First-principles data

According to MACE-MPA-0 (machine-learned potential), Zn4AlVO8 in P2/m (+1.6% [001] uniaxial strain) has a volume of 10.7 Å³ per atom.
At the LDA level, hcp Ag in P63/mmc (-3% biaxial strain in the (0001) plane) shows a density of states within about 0.2 eV of the Fermi level of 0.282 states/eV per atom, a mean Fermi velocity of 13.33 10⁵ m/s and a mean in-plane stress, positive in tension of -8.015 GPa.
At the PBE level, ilmenite-type LiNbO3 in R-3 (+2.4% biaxial strain in the (0001) plane, other dimensions held) shows an energy relative to the unstrained cell of 10.90 meV/atom and a mean in-plane stress, positive in tension of 6.321 GPa.
At the LAK level, ordered Sn0.5Ge0.5 in Fm-3m shows a volume of 25.3 Å³ per atom.
At the PBE+U level, Ag6MnFe2O6 in C2/c shows a lattice constant a of 13.70 Å, a lattice constant b of 10.57 Å, a lattice constant c of 6.229 Å and a β of the conventional cell of 109.1 °.
At the HSE06@PBE level, NaLaZr2O6 in Imm2 shows a calculated smallest direct gap of 5.755 eV.
At the HSE06@PBE level, ordered Hg0.5Zn0.5S in P3m1 ((0001)-plane biaxial strain: -2.4%) shows a calculated band gap of 1.39 eV.
At the r2SCAN+rVV10 level, BN (boron nitride) in P-6m2 shows a volume of 8.7 Å³ per atom. When BN (F-43m) is measured, the volume is 5.91 Å³/atom (diffraction).
At the PBE level, NiCuAl2 in Cmmm (remark: doubtful: it includes the strain energy of another functional's geometry) shows a formation energy of -0.32 eV per atom.
According to PBE, In3ScO6 in R3 ((0001)-plane biaxial strain: -2%) has a strain normal to the (0001) plane of 2.037 %.
According to PBEsol, GeSi11 in Pmm2 (+2% [010] uniaxial strain) has a calculated smallest direct gap of 0.293 eV.
At the rVV10 level, Ga4TeSeS2 in P3m1 shows an elastic constant C33 of 37.78 GPa, an elastic constant C44 of 9.85 GPa and a Poisson's ratio (Hill average) of 0.261.
According to PBEsol, InGa4Al3Sb8 in R3m has a formation energy of -0.10 eV per atom.
According to LDA, RbKH4N2 in Pm (-1.5% [100] uniaxial strain) has a lattice constant a of 4.485 Å, a lattice constant b of 3.708 Å, a lattice constant c of 6.109 Å, a density of 2.584 g/cm³, a mean distance to the nearest neighbour of 1.462 Å and a shortest distance from K to its first shell of neighbours of 2.742 Å.
According to PBE, cubic Ca3NAs has an electron effective mass of 0.24 electron masses.
At the MACE-MPA-0 (machine-learned potential) level, wurtzite magnesium telluride (+2.4% [0001] uniaxial strain) shows a volume of 34.8 Å³ per atom. Experimentally, unstrained MgTe (P63mc) has a volume of 33.00 Å³/atom (diffraction).
At the WC level, MoCo2 in Fd-3m shows a magnetic moment of 0.33 μB per atom.
At the SevenNet-l3i5 (machine-learned potential) level, Heusler Ni2VSn in Fm-3m shows a volume of 13.8 Å³ per atom. As measured, it has a volume of 13.74 Å³/atom (diffraction).
According to r2SCAN, SnSi11 in C222 has a volume of 16.3 Å³ per atom.
According to SevenNet-0 (machine-learned potential), GeBiSbSe4 in I-4m2 has a volume of 28.0 Å³ per atom.
According to optB88-vdW, SbGaPAs in Pm has a density of states within about 0.4 eV of the Fermi level of 0.202 states/eV per atom.
At the SevenNet-l3i5 (machine-learned potential) level, ZrMoN2 in P-3m1 (+3% biaxial strain in the (11-20) plane) shows a volume of 11.7 Å³ per atom.
According to LDA, a 2D slab of V3GeSe8 (in-plane εxx = εyy = +4.8%) has a work function of 5.68 eV.
At the PET-OMat-S (machine-learned potential) level, LiVTe2 in R-3m (remark: without LO-TO splitting) shows a highest zone-center phonon of 209 cm⁻¹.